| compound | space group | case | theory | remark | result | observed |
|---|---|---|---|---|---|---|
| LaY3O4Br2I2 | I4mm | - | DFT (LDA) | - | CBM effective mass 1.51 m0 | - |
| ScZrAu6 | P4/mmm | - | r²SCAN+SOC | - | volume per atom 18.4 A^3/atom | - |
| SrRuTeO6 | P312 | - | HSEsol | - | maximum site-projected spin moment 1.561 μB | - |
| ScCu2Sn3 | P6/mmm | on the lattice of ScCu2Al3 | DFT-r2SCAN | - | mean distance to the closest neighbouring atom 2.581 Å; mean Sn-site bond distance (CN = 8) 2.548 Å | - |
| ZrSi | F-43m | - | DFT-PBEsol | - | volume per atom 27.2 A^3/atom | ZrSi (Cmcm): volume 17.49 Å³/atom (diffraction) |
| InAlSe2Te | Cm | -1.6% biaxial strain in the (001) plane | r²SCAN+D3(BJ) | - | volume per atom 25.4 A^3/atom | - |
| Ga2BNSb2 | Imm2 | - | DFT-HSE06 | without LO-TO splitting | ω_max(Γ) 983 cm⁻¹ | - |
| Hf6NiGe2 | P-62m | - | MS-PBEl | - | volume per atom 18.7 A^3/atom | - |
| MnCr2Se4 | P-1 | -2% biaxial strain in the (001) plane | DFT-PBEsol | - | largest Mn–ligand distance in the first coordination shell 2.592 Å; strain along the (001) plane normal 1.758 % | - |
| NaBaAlH6 | F-43m | - | DFT-r2SCAN | - | static k value 13.6 | - |
| BaPb4SnS6 | C2/m | - | DFT-PBEsol | - | volume per atom 26.4 A^3/atom | - |
| cotunnite strontium fluoride | - | - | DFT (LDA) | - | volume per atom 13.7 A^3/atom | SrF2 (Fm-3m): volume 15.54 Å³/atom (diffraction) |